Simulation summary

monoclinic Mg₅MnSe₂Te₄ (Cm) / DFT (PBE) / hole conductivity effective mass (directional harmonic mean): 0.479 m₀ / maximum site-projected spin moment: 4.263 μ_B
monoclinic In₃Al₃P₄As₂ (Cm) / PET-OMAD-S (machine-learned potential) / formation energy: -0.34 eV per atom
tetragonal DyCeFe₂Si₂ (P4mm), (001)-plane biaxial strain: -0.5% / PET-OMat-S (machine-learned potential) / atomic volume: 17.7 Å³/atom
orthorhombic Fe₂CoNiB₂ (Fmm2), (001)-plane biaxial strain: +1.5% / revPBE / DOS within ~0.2 eV of EF: 0.921 states/eV per atom / spin polarization around the Fermi energy: -38.79 % / maximum site-projected spin moment: 1.861 μ_B
hexagonal FeCo₉ (P6̄m2), uniaxial strain ε = +3% along [11̄00] / DFT (PBE) / mean strain normal to the load axis: -0.884 %
RbSrI3 (Pnma) / DFT (PBEsol) / me*: 0.66 m₀
alpha-MnTe (P63/mmc), -3% biaxial strain in the (0001) plane, other dimensions held / PBE+rVV10L / computed Eg: 0.00 eV [experimental value: unstrained MnTe (P63/mmc): band gap = 1.27 eV]
Fe3Co3Pd2Ni4 (Cm), +2.4% uniaxial strain along [100] / EAM (force field) / atomic volume: 12.0 Å³/atom
ordered HfTe₀.₅Se₀.₅S, two-dimensional (2D) nanosheet, biaxial strain ε∥ = +0.5% / HSE06@PBE / computed Eg: 1.50 eV
orthorhombic SnZrTi₂O₈ (Pmm2), pressure: 9 GPa / PW91 / computed lowest direct band-gap energy E_dir: 2.334 eV
orthorhombic PdMnO₃ (Pmma) / PBE+U / magnetic moment per atom: 0.00 μB per atom
monoclinic Zn₃Al₂Ge₃N₈ (Pm), uniaxial strain ε = -1.6% along [100] / MACE-MPA-0 (machine-learned potential) / strain energy Es: 1.843 meV atom⁻¹ / uniaxial stress (+ tensile, − compressive): -2.987 GPa
orthorhombic Ta₂VSi₆ (C222) / LAK (remark: doubtful: it includes the strain energy of another functional's geometry) / formation energy: -0.34 eV per atom
YNiSb (F-43m) / DFT (PBEsol) (remark: doubtful: the gap is so narrow that the bands may be inverted) / hole conductivity effective mass (directional harmonic mean): 0.257 m₀
tetragonal BaCuGaP₂ (I4̄m2), +1% [100] uniaxial strain, lateral dimensions fixed / DFT (PBEsol) / average nearest-neighbor distance ⟨dNN⟩: 2.602 Å / minimum first-shell distance around Ga: 2.426 Å / distance from gallium to the furthest atom in its first coordination sphere: 2.437 Å
BaPbHf2O6 (Pmm2) / DFT (PBEsol) / formation energy: -3.07 eV per atom
tetragonal ordered Cd₀.₂Zn₀.₈Se (I4̄m2), (100)-plane biaxial strain: -1% / DFT (PBEsol) / atomic volume: 23.2 Å³/atom
monoclinic PbSiGe (Cm) / DFT (LDA) / DOS within ~0.2 eV of EF: 0.123 states/eV per atom
hexagonal ZrSeTe (P6̄m2) / PBE+D3(BJ) / bulk modulus: 35 GPa
Cu3TaTe4 (P-43m) / DFT (PBEsol) / lattice constant a: 5.863 Å / density: 7.268 g/cm3 / average nearest-neighbor distance ⟨dNN⟩: 2.587 Å [experimental value: a = 5.928 Å (powder, X-ray diffraction)]
wolframite-type ScNbO4 (P2/c) / SevenNet-l3i5 (machine-learned potential) / atomic volume: 12.1 Å³/atom
hexagonal AgIn (P6̄m2), (0001)-plane biaxial strain: +4.5% / DFT (PBE) (remark: without LO-TO splitting) / highest optical phonon frequency at Γ: 136 cm^-1
monoclinic TiPtSe₄ (P2/m) / DFT (LDA) (remark: doubtful) / DOS within ~0.2 eV of EF: 0.307 states/eV per atom
monoclinic ordered Ge₀.₆₂₅Si₀.₃₇₅ (Cm), uniaxial strain ε = +4.5% along [100] / GFN1-xTB (tight binding) / strain energy Es: 15.52 meV atom⁻¹ / uniaxial stress (+ tensile, − compressive): 4.585 GPa